cubic spinel germanium nitride / PBE / energy relative to the I-43d phase 39.17 meV/atom
LaMn3Si2 (space group P6/mmm), spins ferromagnetic / PBEsol / V/N 15.1 Å³ per atom
CoCuSr4N4 (space group C2/m, no. 12), -0.5% biaxial strain in the (001) plane / PBEsol / energy relative to the unstrained structure 0.486 meV/atom
HfSiC2 (space group P63mc, no. 186) / vdW-DF-cx / directionally averaged hole effective mass (harmonic mean) 0.415 m_e
ZnMgO2 (space group Pmc21, no. 26) / PBE+D3(BJ) / V/N 12.0 Å³ per atom
SnO (space group Pmn21) / rev-vdW-DF2 / V/N 19.0 Å³ per atom; vs measured: SnO (P4/nmm): volume 17.46 Å³/atom (diffraction)
NbTaCN (space group P31m, no. 157) / PET-OMAD-S (machine-learned potential) / V/N 11.0 Å³ per atom
Co8IrTa2Zr (space group Cm, no. 8) / PET-OMat-S (machine-learned potential) / min. optical phonon freq. at Γ (imag. as negative) 88.87 cm-1
Mn2SiO4 (manganese orthosilicate) (space group Fd-3m, no. 227), on the lattice of Co2SiO4 / AM05 / largest local magnetic moment (spin contribution) 4.150 μB; vs measured: unstrained Mn2SiO4 (tephroite, Pnma): ordered moment 4.33 μB (single crystal, for Mn, 20 K, M2 site, antiferromagnetic component, in applied magnetic field, polarized neutron diffraction)
ZrSiC2 (space group R3m, no. 160), +2.25% uniaxial strain along [0001] / WC / calculated E_gap 0.88 eV
Mo2Hf3N5 (space group R-3m, no. 166) / PET-OMat-S (machine-learned potential) (remark: without LO-TO splitting) / maximum zone-center phonon frequency (no LO-TO splitting) 578 cm-1
CuCo (space group Pmm2, no. 25) / EAM (force field) / V/N 11.5 Å³ per atom